Computed values

With rev-vdW-DF2, we obtain for BaPbI [#166] a G_Hill of 7.81 GPa, a Young's modulus (Voigt–Reuss–Hill average) of 20.40 GPa, a single-crystal elastic constant C11 of 34.20 GPa, a single-crystal elastic constant C12 of 18.02 GPa, a single-crystal elastic constant C13 of 12.36 GPa and a single-crystal elastic constant C33 of 17.57 GPa.
With PET-OMat-S (machine-learned potential), we obtain for NbAl8 [I4/mmm] (remark: without LO-TO splitting) a highest-frequency Γ mode without LO–TO splitting of 311 cm^-1.
With WC, we obtain for CdSnO3 (cadmium metastannate) [#167] a calculated direct band gap of 0.766 eV. Measurements on CdSnO3 (Pnma) find a band gap of 3.0 eV (powder).
With r2SCAN, we obtain for HfTa [#221] (-1.5% isotropic strain within the (001) plane) (remark: doubtful) a strain energy of -2.948 meV per atom.
With LDA, we obtain for La2Co2PbGe3Si2 [#8] an average DOS within approximately ±0.4 eV of the Fermi level of 0.385 states/eV per atom.
With r2SCAN, we obtain for Ag3AlS4 [#121] a ρ of 4.526 g cm⁻³, a ⟨d_NN⟩ of 2.340 angstrom, a lattice constant a of 5.594 angstrom, a unit-cell edge length c of 11.23 angstrom and a mean bond length between the Ag site and its 4 nearest neighbours of 2.489 angstrom.
With SCAN, we obtain for TaC (tantalum monocarbide) [#189] a formation energy of -0.14 eV atom⁻¹. Experimentally, TaC (Fm-3m) has a formation enthalpy of -144.1 kJ/mol, or -0.7467 eV/atom (compiled thermochemical value).
Calculations on TaMnPt2 [#139] with WC yield a net magnetic moment μ of 0.67 μ_B/atom.
With TASK, we obtain for GdWO4 [#65] a max. atomic spin moment m_s of 6.744 μ_B.
Calculations on Cs5AuO2Se [#123] with r2SCAN yield a calculated direct band gap of 1.478 eV.
With SevenNet-l3i5 (machine-learned potential), we obtain for Cu2SnS3 (dicopper tin trisulfide) [#71] a frequency of the lowest Γ-point optical mode (negative values denote imaginary frequencies) of -77.95 cm^-1.
Calculations on Hf2Pb [#140] with OFR2 (remark: doubtful) yield an average DOS within approximately ±0.2 eV of the Fermi level of 0.363 states/eV per atom.
With rev-vdW-DF2, we obtain for TiBr2I2 [#65] (+1.8% [001]/[100] shear strain) (remark: doubtful: the gap is so narrow that the bands may be inverted) a hole conductivity effective mass (directional harmonic mean) of 1.207 m_e.
With HSE06+D3(BJ), we obtain for SbNSe [#14] (+2% isotropic strain within the (001) plane) a calculated band gap of 1.59 eV.
With BEEF-vdW, we obtain for TiMoSnS6 [#146] (remark: doubtful: the gap is so narrow that the bands may be inverted) an electron band mass of 1.79 m_e.
With PBEsol, we obtain for Tl2YBiS4 [P-1] an average DOS within approximately ±0.4 eV of the Fermi level of 0.297 states/eV per atom and an energy relative to the P2/m ordering with 46% unlike pairs of 158.9 meV per atom.